Crystal	Method	Remark	Calculated widest gap near the Fermi level [eV]	Calculated gap between filled and empty levels [eV]	expt.
alpha-vanadium pentoxide	HISS	doubtful: it relaxed to a cell whose proportions differ from the given one's by over 8%	4.545	4.545	optical gap = 2.35 eV (layered bulk V2O5, optical measurement from earlier literature)